Simulation summary

Compound & Space group & Case & Method & Result & measured \\
\hline
GeSi$_{6}$C$_{7}$ & R3m & - & PET-OMAD-S (machine-learned potential) & elastic constant C44 144.2 GPa; Poisson's ratio (Hill average) 0.180; Vickers hardness (empirical estimate) 25.59 GPa; longitudinal speed of sound in a polycrystal 10.90 km/s; transverse speed of sound in a polycrystal 6.813 km/s; elastic Debye temperature 1018 K & - \\
ZnLa & Pm-3m & - & DFT-LDA & elastic constant C44 41.49 GPa; Poisson's ratio (Hill average) 0.299; longitudinal speed of sound in a polycrystal 3.690 km/s; transverse speed of sound in a polycrystal 1.974 km/s; elastic Debye temperature 227.2 K & - \\
rocksalt hafnium(III) nitride & Fm-3m & - & GGA-PBEsol & elastic constant C44 122.5 GPa; Poisson's ratio (Hill average) 0.259; longitudinal speed of sound in a polycrystal 6.064 km/s; transverse speed of sound in a polycrystal 3.457 km/s; elastic Debye temperature 509.5 K & C44 150 GPa (295 K, neutron scattering), Poisson's ratio 0.28 (sound velocity), Debye temperature 291 K (NaCl type, 298 K, diffraction, X-ray Debye-Waller factors) \\
Ni$_{2}$BaAsP & I4mm & - & MACE-MPA-0 (machine-learned potential) & elastic constant C44 34.85 GPa; Poisson's ratio (Hill average) 0.307; longitudinal speed of sound in a polycrystal 4.282 km/s; transverse speed of sound in a polycrystal 2.259 km/s; elastic Debye temperature 280.3 K & - \\
PbSiGe$_{2}$ & P-4m2 & - & GGA-PBEsol & elastic constant C44 37.21 GPa & - \\
MoTiCN & R3m & - & PET-MAD-S 1.6 (machine-learned potential) & elastic constant C44 167.2 GPa; Poisson's ratio (Hill average) 0.298; longitudinal speed of sound in a polycrystal 7.985 km/s; transverse speed of sound in a polycrystal 4.280 km/s; elastic Debye temperature 660.2 K & - \\
GaInSeTe & P-6m2 & - & PET-OMat-S+D3(BJ) (machine-learned potential) & elastic constant C44 11.32 GPa; Poisson's ratio (Hill average) 0.258 & - \\
Al$_{2}$Co$_{9}$Ge & P-3m1 & - & SevenNet-l3i5 (machine-learned potential) & elastic constant C44 46.66 GPa; Poisson's ratio (Hill average) 0.361; longitudinal speed of sound in a polycrystal 5.280 km/s; transverse speed of sound in a polycrystal 2.460 km/s; elastic Debye temperature 366.4 K & - \\
YNbInC & P63mc & - & SevenNet-0 (machine-learned potential) & elastic constant C44 35.39 GPa & - \\
AlNiCu$_{2}$ & F-43m & - & GGA-PBE & elastic constant C44 110.3 GPa; Poisson's ratio (Hill average) 0.388 & - \\
GeSi2 & P3m1 & - & CHGNet 0.3.0 (machine-learned potential) & elastic constant C44 5.01 GPa; Poisson's ratio (Hill average) 0.417; Vickers hardness (empirical estimate) 1.644 GPa; longitudinal speed of sound in a polycrystal 4.807 km/s; transverse speed of sound in a polycrystal 1.810 km/s; elastic Debye temperature 220.1 K & - \\
Cd4CCl4 & I4/mmm & - & PET-OMAD-S (machine-learned potential) & elastic constant C44 29.31 GPa; Poisson's ratio (Hill average) 0.406 & - \\
Mg$_{2}$GeSiO$_{6}$ & R3 & - & rigid-ion Morse (force field) & elastic constant C44 63.83 GPa; Poisson's ratio (Hill average) 0.302; longitudinal speed of sound in a polycrystal 8.564 km/s; transverse speed of sound in a polycrystal 4.559 km/s; elastic Debye temperature 714.0 K & - \\
TaRuCo2 & P4/mmm & - & MACE-MPA-0 (machine-learned potential) & elastic constant C44 152.4 GPa & - \\
MoTaN & I-4m2 & - & PET-OMAD-S (machine-learned potential) & elastic constant C44 115.3 GPa; Poisson's ratio (Hill average) 0.281; longitudinal speed of sound in a polycrystal 5.963 km/s; transverse speed of sound in a polycrystal 3.293 km/s; elastic Debye temperature 472.7 K & - \\
Be$_{4}$CdS$_{3}$Se$_{2}$ & R3m & - & PET-MAD-S 1.6 (machine-learned potential) & elastic constant C44 35.26 GPa; Poisson's ratio (Hill average) 0.263; longitudinal speed of sound in a polycrystal 5.909 km/s; transverse speed of sound in a polycrystal 3.350 km/s; elastic Debye temperature 427.2 K & - \\
Cd2HgTe3 & P3m1 & - & PET-OMat-S+D3(BJ) (machine-learned potential) & elastic constant C44 8.86 GPa; Poisson's ratio (Hill average) 0.374; longitudinal speed of sound in a polycrystal 2.872 km/s; transverse speed of sound in a polycrystal 1.288 km/s; elastic Debye temperature 132.4 K & - \\
Zn$_{4}$HgS$_{5}$ & I-4m2 & - & Stillinger-Weber (force field) & elastic constant C44 21.98 GPa; Poisson's ratio (Hill average) 0.373; longitudinal speed of sound in a polycrystal 4.535 km/s; transverse speed of sound in a polycrystal 2.041 km/s; elastic Debye temperature 249.2 K & - \\
Sn$_{3}$P$_{4}$ & P6$_{3}$/m & - & DFT-LDA & elastic constant C44 12.43 GPa; Poisson's ratio (Hill average) 0.358; longitudinal speed of sound in a polycrystal 3.924 km/s; transverse speed of sound in a polycrystal 1.843 km/s; elastic Debye temperature 203.8 K & - \\
caesium & Im-3m & - & r2SCAN meta-GGA & elastic constant C44 1.21 GPa; Poisson's ratio (Hill average) 0.338 & C44 1.48 GPa (bcc, single crystal, 78 K), Poisson's ratio 0.295 (bcc, 298 K) \\
YLuPBi & R3m & - & MACE-MPA-0 (machine-learned potential) & elastic constant C44 55.39 GPa; Poisson's ratio (Hill average) 0.291; longitudinal speed of sound in a polycrystal 3.692 km/s; transverse speed of sound in a polycrystal 2.005 km/s; elastic Debye temperature 225.1 K & - \\
Co2P & Fm-3m & on the lattice of Ir2P & DFT-LDA & elastic constant C44 43.19 GPa; largest spin moment on one atom 0.000 μB; Poisson's ratio (Hill average) 0.155; longitudinal speed of sound in a polycrystal 4.873 km/s; transverse speed of sound in a polycrystal 3.114 km/s; elastic Debye temperature 423.5 K & - \\
CoAl$_{2}$ & P-3m1 & - & GGA-PBEsol & elastic constant C44 28.90 GPa & - \\
WC-type vanadium(III) nitride & P-6m2 & - & WC & elastic constant C44 288.0 GPa & - \\